A Se-on-Te substitution (next to 3 Sb) in GeSb₂Te₄ (space group #160) (substitution level 1/16) was studied in LDA, where its calculated widest DOS gap near the Fermi level EF equals 0.204 eV and its calculated occupied-unoccupied gap equals 0.204 eV.

the hcp Rh(0001) surface (space group #194) (slab thickness = 15.2 Å) was studied in rSCAN, where its density of electronic states g(E) within roughly 0.2 eV on either side of the Fermi level equals 1.719 states/eV per atom.

Within PBE, the (001) surface of CoNiAs2 (space group Pnnm) (3.6 Å film) is found to have a surface energy of 0.57 J m-2.

Within PBE+D3, the rock-salt LuSe(1 1 0) surface (slab thickness = 8.0 Å) is found to have a density of electronic states g(E) within roughly 0.2 eV on either side of the Fermi level of 0.554 states/eV per atom.

A Mo-on-Nb substitution in NbAs (space group #109) (dopant: Mo, 10%) was studied in PBEsol, where its calculated occupied-unoccupied gap equals 0.000 eV.

Within r²SCAN, Mo₂WNb₂ (space group #166) (remark: doubtful: it includes the strain energy of another functional's geometry) is found to have a heat of formation of -0.06 eV per atom.

When undoped In2O3 (corundum (α), R-3c) is measured, the optical gap is 3.7 eV. Within revPBE+D3, Sn substituting for In in corundum-type In2O3 (space group R-3c) (1 in 16) is found to have a calculated widest DOS gap near the Fermi level EF of 1.250 eV and a calculated occupied-unoccupied gap of 0.000 eV.

Within PBEsol, a slab model of the (100) surface of ordered Zr₀.₅Ti₀.₅Si (around 7 Å in thickness, indices relative to the ordered structure's axes) is found to have a work function φ of 3.78 eV.

Within HSEsol, the (11-20) surface of Al2NP (space group P3m1) (5.2 Å film) is found to have a calculated band gap Eg of 2.27 eV.

A neutral interstitial N atom in Nb (space group #139) (biaxial ε∥ = +1.5% on (001), 32 atoms/cell) was studied in r2SCAN+D3(BJ), where its density of electronic states g(E) within roughly 0.4 eV on either side of the Fermi level equals 1.090 states/eV per atom.

As measured, TaNaO3 (orthorhombic perovskite, Pnma) has a formation enthalpy of -1378 kJ/mol (powder, 298 K, oxide melt solution calorimetry with thermochemical cycle). Within r2SCAN+rVV10, tetragonal TaNaO₃ (remark: doubtful: it includes the strain energy of another functional's geometry) is found to have a heat of formation of -2.96 eV per atom.

Within PBEsol, the NiIrGe₂(1 0 0) surface (space group #31) (slab thickness = 5.4 Å) is found to have a surface energy of 1.82 J m-2.